1. TiNb11 in Immm, P = 2 GPa: DFT-PBEsol V/N 17.2 Å³ per atom
2. ZrTiV3Ir in R3m: DFT-PBEsol V/N 15.3 Å³ per atom
3. Na2BrI in R-3m: HSEsol computed direct band gap 4.277 eV, structural energy difference relative to the Imma form -5.64 meV/atom
4. LaCuO3 in Pm-3m, P = 8 GPa: r²SCAN+SOC V/N 10.9 Å³ per atom [measured: LaCuO3 (P4/mmm) at ambient pressure: volume = 11.59 Å³/atom (diffraction)]
5. NbPdSi in Pnma: DFT-PBEsol V/N 14.8 Å³ per atom
6. BaGe2Te3 in P-3m1: SCAN (remark: doubtful: it includes the strain energy of another functional's geometry) ΔE_f -0.57 eV atom⁻¹
7. Rb2H4AsPO8 in C2: MACE-MPA-0 (machine-learned potential) bulk modulus B_0 21 GPa
8. GaGeSb in P-3m1: LAK (remark: doubtful: it includes the strain energy of another functional's geometry) ΔE_f -0.10 eV atom⁻¹
9. Ti3NO2 in P-3m1: r²SCAN+rVV10 ΔE_f -2.47 eV atom⁻¹
10. CsCl3 in R-3m: DFT (LDA) (remark: doubtful: it includes the strain energy of another functional's geometry) ΔE_f -1.20 eV atom⁻¹
11. Cr2Ta2C3 in C2/m: r²SCAN+rVV10 electronic density of states near the Fermi level (within about 0.2 eV) 0.454 states/eV per atom
12. Zr2YSe4 in P2/m: MACE-MPA-0 (machine-learned potential) (remark: without LO-TO splitting) top zone-centre optical mode 212 cm^-1
13. SnS2 (tin(IV) sulfide) in R-3m, P = 2 GPa: LDA (VWN) computed energy band gap 1.01 eV [measured: SnS2 (P-3m1) at ambient pressure: band gap = 2.28 eV (single crystal, 300 K, indirect, XPS and IPES)]
14. LaY5As6 in C2/m, (010) biaxial strain, ε = -2%: DFT-PBEsol V/N 23.9 Å³ per atom
15. Ta2Si in I4/mcm, +1.6% uniaxial strain along [100], other dimensions held: DFT-HSE06 electronic density of states near the Fermi level (within about 0.2 eV) 0.382 states/eV per atom, strain energy per atom 4.226 meV/atom, uniaxial stress (tension positive) 5.415 GPa
16. Pt5CdSi in P4/mmm: PET-OMat-S (machine-learned potential) Hill shear modulus 52.20 GPa, VRH Young's modulus 143.2 GPa, C11 234.1 GPa, C12 176.0 GPa, C13 152.2 GPa, C33 241.5 GPa
17. Pb2AlTaO6 in P4/mmm: DFT-PBEsol softest optical mode frequency at q = 0 (negative if unstable) 21.63 cm^-1, absorption edge at α = 10 μm⁻¹ 3.279 eV, reflectance at 589 nm 23.23 %, 589 nm refractive index 2.861, 589 nm extinction coefficient 0.019, 193 nm refractive index 1.910
18. MgZn2Hg2Te5 in Imm2: PET-OMat-S (machine-learned potential) ΔE_f -0.42 eV atom⁻¹
19. Sc3Rh2Pt in P4/mmm, (001) biaxial strain, ε = -2%: HISS (remark: doubtful: the k-mesh, or the interpolation on it, may be too coarse) electronic density of states near the Fermi level (within about 0.2 eV) 0.328 states/eV per atom, strain energy per atom 14.20 meV/atom, ⟨σ_∥⟩ (tension positive) -6.774 GPa
20. monoclinic Ba2BiTaO6, ε_[001] = +0.75%, uniaxial: G0W0+BSE reflectance at 589 nm 16.84 %, 589 nm refractive index 2.392
21. Sn4FeAl2O in P-3m1: GAM (remark: doubtful) V/N 18.8 Å³ per atom
22. CoRh3As4P4 in P1: DFT-PBEsol V/N 15.6 Å³ per atom
23. PtAlO4 in Cmmm: DFT-PBEsol V/N 9.9 Å³ per atom
24. VSi3C4 in R3m, using the NbSi3C4 cell parameters: PBEsol+DMFT maximum PM-phase persistent d-shell moment 0.391 μ_B, max. instantaneous d moment 1.724 μ_B, effective mass enhancement 1.295